Compound	Space group	Case	Theory	Remark	Result	experiment
Tl4V2O7	P-3m1	-	r2SCAN meta-GGA	-	hole mass (harmonic mean over directions) 0.718 m_e	-
AlMoTaTi	F-43m	-	DFT (PBEsol)	-	energy of formation -0.21 eV per atom	-
AuSb2GaTe5	P-3m1	P-3m1 atomic arrangement with 0% mixed pairs	rVV10	-	density 6.982 g/cm³; mean distance to the nearest neighbour 3.014 Å; lattice constant a 4.327 Å; lattice constant c 33.68 Å	-
InAlPAs	Pmm2	-	PET-OMAD-S (machine-learned potential)	-	energy of formation -0.33 eV per atom	-
HfFeLiO4	I-4m2	-	DFT (PBE)	-	density 6.262 g/cm³; mean distance to the nearest neighbour 2.039 Å; lattice constant a 3.990 Å; lattice constant c 10.17 Å; mean distance from the Hf site to its 6 nearest neighbours 2.085 Å	-
Zn3In2O6	P3m1	-	SevenNet-l3i5+D3(BJ) (machine-learned potential)	-	energy of formation -1.47 eV per atom	-
Ir2YSi2	I4/mmm	-	r2SCAN meta-GGA	without LO-TO splitting	top optical phonon 485 cm⁻¹	-
SnGe4SiN8	Pm	uniaxial [100] strain of -1.6%	DFT (PBEsol)	-	energy relative to the unstrained cell 1.630 meV/atom; uniaxial stress, positive in tension -2.453 GPa	-
ZnSe	P63mc	on the lattice of ZnS	HSE06@PBE	-	calculated smallest direct gap 2.954 eV	unstrained ZnSe (wurtzite, P63mc): band gap = 2.83 eV
Cr4FeMgO8	Imm2	-	DFT (PBE)	-	lattice constant a 5.971 Å; lattice constant b 5.987 Å; lattice constant c 8.266 Å; density 4.676 g/cm³; mean distance to the nearest neighbour 1.986 Å; shortest distance from Fe to its first shell of neighbours 1.972 Å	-
ilmenite magnesium metastannate	-	-	PET-MAD-S 1.6+D3(BJ) (machine-learned potential)	-	bulk modulus 163 GPa	-
Cd2SSe	R3m	biaxial ε∥ = +0.5%, (0001) plane	DFT (PBEsol)	-	calculated smallest direct gap 0.603 eV	-
SnSiSe4	C2	biaxial ε∥ = -1.5%, (010) plane	DFT (PBEsol)	-	mean electron mass 0.35 electron masses	-
ZrCdAu6Se6	R3	-	DFT (PBEsol)	-	lowest optical phonon at the zone centre (negative if imaginary) 17.42 cm⁻¹	-
MoRuN2	P3m1	-	PET-OMat-S (machine-learned potential)	-	elastic constant C44 26.90 GPa; Poisson's ratio (Hill average) 0.458; longitudinal speed of sound in a polycrystal 5.926 km/s; transverse speed of sound in a polycrystal 1.658 km/s; elastic Debye temperature 245.9 K	-
diantimony pentoxide (Sb2O5)	P21/c	biaxial ε∥ = -0.8%, (100) plane	PET-MAD-S 1.6 (machine-learned potential)	-	energy relative to the unstrained cell 1.596 meV/atom; mean in-plane stress, positive in tension -2.776 GPa	-
SnAg3	Pmmn	fixed Cu3Sn cell	DFT (PBE)	-	density of states within about 0.2 eV of the Fermi level 0.234 states/eV per atom	-
ZnCd2Te3	Cmc21	biaxial ε∥ = -1%, (010) plane	DFT (PBEsol)	-	mean electron mass 0.07 electron masses	-
AlIn2P2As	P3m1	2 GPa	GFN1-xTB (tight binding)	-	volume 23.8 Å³ per atom	-
lead metaantimonate (PbSb2O6)	P-31m	-	r2SCAN+rVV10+SOC	-	volume 14.5 Å³ per atom	volume = 14.49 Å³/atom (diffraction)
ZrAl2BaO6	Imm2	-	DFT (PBEsol)	-	hole mass (harmonic mean over directions) 1.335 m_e	-
PZT 50/50 (Pb2ZrTiO6)	P4/mmm	2.5 GPa	DFT (PBE)	-	volume 13.4 Å³ per atom	-
hexagonal La2O2S	P-3m1	+2.4% biaxial strain in the (11-20) plane, other dimensions held	optB88-vdW	-	lowest optical phonon at the zone centre (negative if imaginary) 94.73 cm⁻¹	-
TaWO5	Pmma	-	HSE06 hybrid DFT	-	calculated band gap 0.00 eV	-
cubic elpasolite VKRb2F6	-	uniaxial [111] strain of -3.6%	DFT (PBEsol)	-	density of states within about 0.2 eV of the Fermi level 0.751 states/eV per atom; spin polarisation near the Fermi level 100 %; largest spin moment on one atom 1.840 μB; energy relative to the unstrained cell 2.081 meV/atom; uniaxial stress, positive in tension -1.075 GPa	-
MoCr2Sr3O9	P63/mmc	-	PBE+U	-	lattice constant a 5.625 Å; lattice constant c 13.94 Å	-
MoGeSi	I4mm	biaxial ε∥ = +3%, (001) plane	r2SCAN+rVV10	-	calculated band gap 0.00 eV	-
NbRuSr2O6	I4/m	biaxial ε∥ = +1.6%, (001) plane	DFT (PBEsol)	-	density of states within about 0.2 eV of the Fermi level 0.338 states/eV per atom; spin polarisation near the Fermi level -69.71 %; largest spin moment on one atom 0.744 μB; energy relative to the unstrained cell 6.059 meV/atom; mean in-plane stress, positive in tension 5.220 GPa	-
NiFeB2	Amm2	-	PET-OMat-S (machine-learned potential)	-	volume 8.0 Å³ per atom	-
GeSiO4	P21/c	+1.2% biaxial strain in the (010) plane	PET-MAD-S 1.6 (machine-learned potential)	-	volume 8.6 Å³ per atom	-
VTaTi2Si4	Pmmm	uniaxial [010] strain of -0.75%	r2SCAN meta-GGA	-	density of states within about 0.2 eV of the Fermi level 0.491 states/eV per atom; energy relative to the unstrained cell 0.388 meV/atom; uniaxial stress, positive in tension -1.060 GPa	-
Sr2PbSnO6	P4/mmm	-	DFT (PBE)	-	volume 15.2 Å³ per atom	-